{"formula": "monoclinic Ni4GeSi3", "sg": "Pm, No. 6", "case": "+1% uniaxial strain parallel to [010]", "xc": "PBEsol", "mean density of states in a window of roughly ±0.2 eV centred on EF [states/eV per atom]": 0.267, "total energy per atom referenced to zero strain [meV/atom]": 0.451, "uniaxial tensile stress (negative in compression) [GPa]": 1.353}
{"formula": "rock-salt SiC", "sg": "Fm-3m", "xc": "PBEsol", "volume per atom [Å³/atom]": 8.3, "experiment": "SiC (R3m): volume = 10.33 Å³/atom (diffraction)"}
{"formula": "In3AlSb4", "sg": "Pmm2", "case": "+0.75% biaxial strain in the (100) plane", "xc": "PBE0", "calculated energy gap [eV]": 1.36}
{"formula": "Ta3Nb2P5", "sg": "Cm", "xc": "PBEsol", "mean distance d_avg of the 6 nearest atoms from the P site [Å]": 2.520}
{"formula": "tetragonal ZnCuO2", "sg": "P-4m2, No. 115", "xc": "WC", "remark": "doubtful: a missing or small moment may come from starting with too little spin, or none", "mean density of states in a window of roughly ±0.2 eV centred on EF [states/eV per atom]": 0.893, "mean Fermi velocity ⟨vF⟩ [10⁵ m/s]": 1.672, "maximum site-projected spin moment [Bohr magnetons]": 0.000}
{"formula": "P2TaOsO8", "sg": "I-4", "xc": "SevenNet-0 (machine-learned potential)", "volume per atom [Å³/atom]": 9.3}
{"formula": "MgHg3S2Te2", "sg": "P3m1", "xc": "PBEsol", "remark": "doubtful: it includes the strain energy of another functional's geometry", "ΔEf [eV/atom]": -0.43}
{"formula": "trigonal NiPtRuFe3", "sg": "P3m1, No. 156", "xc": "PBE", "remark": "not the ground state", "net magnetic moment μ [Bohr magnetons per atom]": 1.19}
{"formula": "tetragonal NiPtFeMn", "sg": "P4mm, No. 99", "xc": "PET-OMat-S (machine-learned potential)", "ΔEf [eV/atom]": -0.14}
{"formula": "rhombohedral Co4GeSi3", "sg": "R3, No. 146", "case": "at 3 GPa", "xc": "GFN1-xTB (tight binding)", "volume per atom [Å³/atom]": 11.4}
{"formula": "zinc-blende indium monophosphide", "xc": "PBEsol", "electron effective mass [m_0]": 0.05, "experiment": "electron mass = 0.08 m_e (cubic)"}
{"formula": "hexagonal boron nitride", "case": "at 1 GPa", "xc": "non-SCC DFTB+LJ (tight binding)", "calculated energy gap [eV]": 3.31, "experiment": "BN (hexagonal, P63/mmc) at ambient pressure: band gap = 5.9 eV"}